Computed values

Crystal, Symmetry, Functional, Cell volume per atom [A^3/atom], measured
Hf2TiSi2 (hafnium titanium silicide), No. 127, SevenNet-0 (machine-learned potential), 17.3, -
ZrTi2V6Mn3, Immm, mBEEF, 13.6, -
Mg2TaN3 (magnesium tantalum nitride), No. 15, r2SCAN, 12.2, -
Ca3Tl4Al2, C2/m, LDA, 24.5, -
L12 TiPt3, -, PET-MAD-S 1.6 (machine-learned potential), 15.0, volume 14.80 Å³/atom (diffraction)
B2 GdAl, -, PBEsol, 23.0, -
AuSn, P4/mmm, PET-OMat-S (machine-learned potential), 22.5, AuSn (P63/mmc): volume 22.35 Å³/atom (diffraction)
Cd4Al3GaAs4S4, No. 160, SevenNet-0 (machine-learned potential), 24.5, -
Mg2ZnCdTe4 (magnesium zinc cadmium telluride), No. 82, PET-OMat-S+D3(BJ) (machine-learned potential), 32.2, -
intermetallic BaPb3, No. 166, PBEsol, 32.5, -
intermetallic Pt2AgZn2, No. 127, r2SCAN, 15.5, -
MgZn3C4N8, No. 166, vdW-DF2, 11.5, -